Calculations on orthorhombic Cu2GeSe3 (-0.5% biaxial strain in the (001) plane) with r2SCAN meta-GGA yield a lowest zone-center optical phonon frequency (negative if imaginary) of 52.81 cm⁻¹. With HSE06 hybrid DFT, we obtain for TaSb2 (#139) (remark: doubtful) an average Fermi velocity of 8.527 10⁵ m/s. Calculations on TiTa2C3 (#129) with HSE06 hybrid DFT yield a DOS near EF (about ±0.4 eV) of 0.228 states/eV per atom. Calculations on Ag2BeI3Br (#8) with DFT (PBEsol) yield a formation energy from the elements of -0.58 eV atom⁻¹. Calculations on zinc-blende GaSb (F-43m) (at 4.5 GPa) with vdW-DF3-opt2 (remark: without LO-TO splitting) yield an ω_max(Γ) of 238 cm⁻¹. Measurements on GaSb (zinc blende, F-43m) at ambient pressure find a highest zone-centre phonon of 225.6 cm⁻¹ (Raman scattering). Calculations on Ti2BaP2 (#139) with r2SCAN meta-GGA yield a theoretical density of 4.414 g/cc, a mean distance to the closest neighbouring atom of 2.678 Å, an a-axis lattice constant of 4.070 Å, a lattice parameter c of 13.40 Å and an avg. NN distance at the Ti site (8 neighbors) of 2.679 Å. Calculations on TiSi2-type Al2Ru (+1.5% uniaxial strain along [010]) with DFT (PBEsol) (remark: doubtful: the gap is so narrow that the bands may be crossed or inverted) yield a computed Eg of 0.08 eV. Experimentally, unstrained Al2Ru (Fddd) has a band gap of 0.3 eV (polycrystal, 95% dense, Arrhenius fit of resistivity above 500 K). With DFT (PBEsol), we obtain for VTaSi2As2 (#99) a volume of 14.9 A^3/atom.